{"compound": "defect chalcopyrite HgAl2S4", "method": "the Wannier-Mott model (on r2SCAN's masses and permittivity)", "exciton radius in the hydrogenic Wannier-Mott model [Å]": 14.9, "Eb (Wannier-Mott) [eV]": 0.090}
{"compound": "Na3BO3", "space_group": "Pnma", "method": "DFT-r2SCAN", "mass per unit volume [g/cc]": 2.57, "energy of cohesion [eV/atom]": 4.70}
{"compound": "PtSc6Br10", "space_group": "P-1", "method": "r2SCAN+rVV10", "calculated bandgap energy [eV]": 0.8}
{"compound": "La2Pt2In", "space_group": "P4/mbm", "method": "DFT-r2SCAN", "mass per unit volume [g/cc]": 10.49, "formation energy ΔEcp relative to the most competing phases [meV/atom]": 10, "energy of cohesion [eV/atom]": 5.49, "density of states at the Fermi energy [per eV per atom]": 0.63}
{"compound": "YBi2O4Cl", "space_group": "P4/mmm", "method": "DFT-r2SCAN", "magnetic moment per atom [μB per atom]": 0.0}
{"compound": "MgIn2S4", "space_group": "P4122", "method": "DFT-r2SCAN", "calculated Kane parameter Ep for the transition across the lowest direct bandgap [eV]": 0.93, "calculated offset of the absorption edge above Eg [eV]": 0.24}
{"compound": "LiIrAl2", "space_group": "Fm-3m", "method": "PBEsol with the coupling to phonons", "electronic specific heat coefficient γ [mJ/(mol K²)]": 5.27}
{"compound": "ZrGeTe3Se", "space_group": "C2/m", "method": "r2SCAN+rVV10", "formation energy from the elements [eV/atom]": -0.7}
{"compound": "Cs2LiAlCl6", "space_group": "Fm-3m", "method": "r2SCAN+rVV10", "mass per unit volume [g/cc]": 3.41, "formation energy ΔEcp relative to the most competing phases [meV/atom]": 10, "energy of cohesion [eV/atom]": 3.65}
{"compound": "Cu9Al16", "space_group": "Fm-3m", "method": "DFT-r2SCAN", "formation energy from the elements [eV/atom]": -0.2}
{"compound": "ordered Ga0.2Al0.8", "space_group": "Cmcm", "method": "DFT-PBEsol", "mass per unit volume [g/cc]": 3.58, "density of states at the Fermi energy [per eV per atom]": 0.39}
{"compound": "Ba2AgF7", "space_group": "C2/m", "method": "r2SCAN+rVV10", "mean atomic volume [Å^3/atom]": 16}
{"compound": "V2O5", "space_group": "P1", "lab value": "V2O5 (orthorhombic alpha-V2O5, Pmmn): optical gap = 2.47 eV (powder, UV-Vis absorption)", "method": "DFT-HSE06", "calculated bandgap energy [eV]": 3.0}
{"compound": "NaCuP", "space_group": "P63/mmc", "method": "r2SCAN+rVV10", "remark": "the magnetic order is undecided", "maximum atomic magnetic moment μ_max [Bohr magnetons]": 0.08, "saturation magnetic polarisation Js [T]": 0.05, "magnitude of the spin polarization at the Fermi level [%]": 2, "lowest energy among non-FM spin configurations, referenced to FM [meV per magnetic atom]": 1}
{"compound": "KTa(PO4)2", "space_group": "C2/m", "method": "r2SCAN, of the electrons alone, at long wavelengths", "birefringence magnitude": 0.106, "optical refractive index": 1.700}
{"compound": "KNaLi12S7", "space_group": "P-6", "method": "evGW0", "calculated bandgap energy [eV]": 6.1}
{"compound": "Cs2AgLaCl6", "space_group": "Fm-3m", "method": "r2SCAN+rVV10", "remark": "without LO-TO splitting", "highest-frequency Γ mode without LO–TO splitting [cm⁻¹]": 297}
{"compound": "Zr6OsBi2", "space_group": "P-62m", "system": "element: Os", "method": "PBEsol, harmonic", "PBEsol frequency of the lowest zone-center optical mode (imaginary given as negative) [cm⁻¹]": 70, "ω_max(Γ) (PBEsol, no NAC) [cm⁻¹]": 221, "PBEsol-calculated frequency of the lowest-lying cell-doubling phonon (negative for an unstable mode) [cm⁻¹]": 10, "GGA-PBEsol frequency of the leading phonon instability (negative, 0 if absent) [cm⁻¹]": 0, "upper edge of the PBEsol phonon spectrum [cm⁻¹]": 224, "average phonon frequency (PBEsol) [cm⁻¹]": 129}
{"compound": "dicopper antimonide", "space_group": "I4/mmm", "lab value": "Cu2Sb (P4/nmm): volume = 16.28 Å³/atom (diffraction)", "method": "DFT-r2SCAN", "mean atomic volume [Å^3/atom]": 16}
{"compound": "tetragonal cesium tin bromide", "method": "r2SCAN, of the electrons alone", "birefringence magnitude": 0.175, "optical refractive index": 2.434}
{"compound": "Li2MgZnN2", "space_group": "R3m", "method": "r2SCAN+rVV10", "magnetic moment per atom [μB per atom]": 0.0}
{"compound": "CuIn3S5", "space_group": "C222", "method": "derived from a calculation of effective masses (r2SCAN on HSE06+D3's structure, without spin-orbit coupling)", "mean in-plane me* (r²SCAN) [m_e]": 0.20}
{"compound": "KZnSiP2", "space_group": "C2/m", "method": "DFT-r2SCAN", "formation energy from the elements [eV/atom]": -0.5}
{"compound": "antiperovskite Mg3SbN", "method": "DFT-r2SCAN", "high-frequency dielectric constant ε∞": 10.39, "lowest optical phonon frequency [cm⁻¹]": 155, "highest phonon frequency at Γ with the non-analytical term correction [cm⁻¹]": 526}
{"compound": "Ca2HgN", "space_group": "R-3m", "method": "r2SCAN+rVV10", "transparency bandwidth above the lowest plasmon energy [eV]": 0.00, "hyperbolic bandwidth [eV]": 1.27, "chroma √(a*² + b*²)": 11, "L* value": 59, "CIELAB a*": -10, "b* component in CIE L*a*b* color space": 3}
{"compound": "wolframite-type scandium niobate", "space_group": "P2/c", "method": "DFT-r2SCAN", "mass per unit volume [g/cc]": 4.80, "formation energy ΔEcp relative to the most competing phases [meV/atom]": -54, "energy of cohesion [eV/atom]": 7.00}
{"compound": "hexagonal InGaO3", "lab value": "volume = 11.42 Å³/atom (diffraction)", "method": "r2SCAN+rVV10", "mean atomic volume [Å^3/atom]": 11}
{"compound": "ordered SnSe0.5S0.5", "space_group": "P2_1/m", "method": "r2SCAN, averaged at 300 K", "⟨mh*⟩ [m_e]": 0.31}
{"compound": "ScHfAl3C4", "space_group": "P6_3mc", "method": "DFT-r2SCAN", "G [GPa]": 153.1, "modulus of elasticity [GPa]": 362}
{"compound": "silver bismuth sulfide", "space_group": "R-3m", "method": "r2SCAN+D4", "average electron effective mass [m_e]": 0.28}
{"compound": "Ca4Cu3IrN4", "space_group": "Cmmm", "method": "DFT-r2SCAN", "r2SCAN resistivity of a square wire of width 8 nm at 300 K [micro-ohm cm]": 3.7}
{"compound": "ordered In0.25Ga0.75Se0.25S0.75", "space_group": "R3m", "method": "r2SCAN+rVV10", "mass per unit volume [g/cc]": 4.41, "formation energy ΔEcp relative to the most competing phases [meV/atom]": 43, "energy of cohesion [eV/atom]": 3.66}